First-principles data

celestine (SrSO₄) was studied in GGA-PBEsol, where its E_f equals -2.33 eV/atom. Measurements on SrSO4 (Pnma) find a formation enthalpy of -1453.2 kJ/mol, or -2.5102 eV/atom (celestite, 298 K).
Within GGA-PBEsol, ErCl₃ (C2/m) is found to have an E_f of -2.35 eV/atom. In the lab, ErCl3 (C2/m) shows a formation enthalpy of -998.7 kJ/mol (298 K).
Within HSE06+D3, ZrSnS₃ (Pnma) is found to have an E_f of -1.27 eV/atom.
2H-MoSe2 (P63/mmc) was studied in vdW-DF3-opt2, where its E_f equals -0.69 eV/atom. In the lab, it shows a formation enthalpy of -234.2 kJ/mol (powder, 298.15 K, fluorine-combustion calorimetry).
AuCl3 (P21/c) was studied in HSEsol, where its E_f equals -0.31 eV/atom. Experimentally, AuCl3 (P21/c) has a formation enthalpy of -115 kJ/mol, or -0.298 eV/atom (298 K).
Within RPBE, 3C-SiC (F-43m) is found to have an E_f of -0.16 eV/atom. In the lab, SiC (F-43m) shows a formation enthalpy of -65.3 kJ/mol, or -0.338 eV/atom (β, cubic, 298 K).
Cs₂MgGe₃Se₈ (P2₁2₁2₁) was studied in rev-vdW-DF2, where its E_f equals -0.72 eV/atom.
Within r2SCAN meta-GGA, AgBiP₂S₆ (P-1) (remark: it relaxed far from the starting structure) is found to have an E_f of -0.34 eV/atom.
K₂Zn(CN)₄ (Fd-3m) was studied in RPBE, where its E_f equals -0.16 eV/atom. In experiments on K2Zn(CN)4 (Fd-3m), the formation enthalpy is -100 kJ/mol (298 K).
TmAu2 (I4/mmm) was studied in BLYP, where its E_f equals -0.97 eV/atom.
RbClO₃ (R3m) was studied in DFT-LDA, where its E_f equals -1.07 eV/atom. Measurements on it find a formation enthalpy of -392.4 kJ/mol (298 K).
Within LAK, MnPS3 (C2/m) is found to have an E_f of -0.70 eV/atom.